Formula & Space group & Case & Theory & Remark & Result & measured \\
\hline
ordered Ga$_{0.8}$In$_{0.2}$N & R$\bar{3}$m & (0001) biaxial strain, ε = +1% & PET-OMat-S (machine-learned potential) & - & energy relative to the unstrained cell 3.111 meV/atom; mean in-plane stress, positive in tension 4.670 GPa & - \\
aluminium oxide & R$\bar{3}$ & - & PBE0@PBE & - & theoretical band gap 8.19 eV & Al2O3 (phase not stated): band gap 9.0 eV \\
WPtSe$_{2}$Te$_{2}$ & P3m1 & - & PBE+D3(BJ) & - & volume 22.4 Å³ per atom & - \\
ZrGa2-type TiAl$_{2}$ & - & -3.6% biaxial strain in (001), no Poisson relaxation & r2SCAN & - & theoretical band gap 0.00 eV & - \\
Lu$_{2}$TaNbO$_{8}$ & Immm & uniaxial strain ∥ [001]: +2.4% & PBEsol & doubtful & electron effective mass 0.96 electron masses & - \\
Sc$_{2}$PbSnO$_{6}$ & R3 & - & MACE-MPA-0 (machine-learned potential) & - & shear modulus (Hill average) 54.88 GPa; Young's modulus (Hill average) 145.4 GPa; elastic constant C11 237.2 GPa; elastic constant C12 121.0 GPa; elastic constant C13 89.78 GPa; elastic constant C33 185.6 GPa & - \\
LuAl$_{3}$O$_{6}$ & R3 & - & PBE & doubtful & lattice constant c 13.39 Å; mean distance from the Lu site to its 6 nearest neighbours 2.246 Å & - \\
CsKCrF$_{6}$ & P6$_{3}$mc & - & r2SCAN & - & magnetic moment 0.22 μB per atom & - \\
InAl$_{2}$P$_{3}$ & P3m1 & pressure: 4 GPa & PBE & - & static dielectric constant 11.1 & - \\
Si$_{3}$C$_{5}$ & P$\bar{4}$3m & -2.25% biaxial strain in (001), no Poisson relaxation & PBE+D3 & without LO-TO splitting & highest zone-center phonon 943 cm⁻¹ & - \\
θ-TaN & P-6m2 & +1% biaxial strain in the (0001) plane & PBEsol & - & strain normal to the (0001) plane -0.364 % & - \\
cubic Cs3Sb & Fm-3m & +2.4% biaxial strain in the (110) plane & PBE & - & energy relative to the unstrained cell 3.300 meV/atom; mean in-plane stress, positive in tension 0.422 GPa & - \\
ordered InSe$_{0.5}$S$_{0.5}$ & P6$_{3}$mc & - & PBE+D3(BJ) & - & electron effective mass 0.11 electron masses & - \\
ordered KCl$_{0.5}$Br$_{0.5}$ & R$\bar{3}$m & (0001) biaxial strain, ε = -3% & BLYP & - & lowest optical phonon at the zone centre (negative if imaginary) 77.16 cm⁻¹ & - \\
Y$_{3}$ScIn$_{4}$Ga$_{4}$N$_{12}$ & P3m1 & - & HSE06 & - & theoretical smallest direct gap 2.540 eV & - \\
Zn$_{2}$InAlO$_{5}$ & P6$_{3}$/mmc & - & WC & - & volume 11.5 Å³ per atom & - \\
TiPt$_{2}$PdSi$_{4}$ & Pm & - & TPSS & doubtful: it includes the strain energy of another functional's geometry & formation energy -0.55 eV per atom & - \\
CrNbO4 & I-4m2 & +3% biaxial strain in the (001) plane, other dimensions held & PBEsol & - & magnetic moment 0.50 μB per atom & - \\
In$_{2}$Ga$_{2}$AlP$_{5}$ & R3m & pressure: 1 GPa & SCAN & - & volume 22.1 Å³ per atom & - \\
stannite-type copper manganese tin sulfide & - & - & r2SCAN & - & magnetic moment 0.62 μB per atom & saturation moment per atom 0.5875 μB (in a saturating field, 1.4 K, vibrating-sample magnetometry) \\
NbMoN2 & P-6m2 & - & WC & - & theoretical band gap 0.00 eV & - \\
ordered Mg$_{0.25}$Zn$_{0.75}$S & Pm & uniaxial strain ∥ [010]: +1.2% & PBEsol & - & energy relative to the unstrained cell 0.637 meV/atom; uniaxial stress, positive in tension 0.943 GPa & - \\
Fe4GaS8 & F-43m & - & PET-OMat-S (machine-learned potential) & not the ground state & shear modulus (Hill average) 34.98 GPa; Young's modulus (Hill average) 87.24 GPa; elastic constant C11 92.55 GPa; elastic constant C12 39.99 GPa; elastic constant C44 42.35 GPa; Poisson's ratio (Hill average) 0.247 & - \\
Ru$_{3}$NiSi$_{4}$ & Pm & (100) biaxial strain, ε = -3.6% & PBEsol & - & volume 12.4 Å³ per atom & - \\
Br$_6$Cu$_2$W & - & 2D form & PBEsol & - & theoretical band gap 0.00 eV & - \\
antifluorite Mg2Ge & Fm-3m & - & SevenNet-0 (machine-learned potential) & - & shear modulus (Hill average) 20.11 GPa; Young's modulus (Hill average) 52.90 GPa; elastic constant C11 76.40 GPa; elastic constant C12 33.46 GPa; elastic constant C44 19.24 GPa; Poisson's ratio (Hill average) 0.315 & shear modulus 46.8 GPa (Voigt average from measured stiffnesses), C11 117.9 GPa (sound velocities), C12 23 GPa, C44 46.5 GPa (sound velocities) \\
zinc indium selenide & Fmm2 & - & PET-OMAD-S+D3(BJ) (machine-learned potential) & - & volume 25.3 Å³ per atom & ZnIn2Se4 (I-4): volume 26.60 Å³/atom (diffraction) \\
Pb$_{5}$GeSi$_{2}$ & Cm & - & r2SCAN & doubtful: the result may have an error that comes from the set-up or the analysis & mean distance from the Pb site to its first shell of neighbours 2.826 Å & - \\
rutile TiO2 & P42/mnm & -1.5% biaxial strain in the (100) plane & LDA & - & volume 10.0 Å³ per atom & unstrained TiO2 (P42/mnm): volume 10.41 Å³/atom (diffraction) \\
SiPH$_{6}$F & - & free-standing 2D crystal & PBE+D3 & - & hole mass (harmonic mean over directions) 3.462 m_e & - \\
BiAsSe$_{2}$Te & R3m & - & PBE+D3(BJ) & - & formation energy -0.23 eV per atom & - \\
beta-cristobalite SiO2 & I-42d & at 5 GPa & PBE & - & change in volume -15.85 % & - \\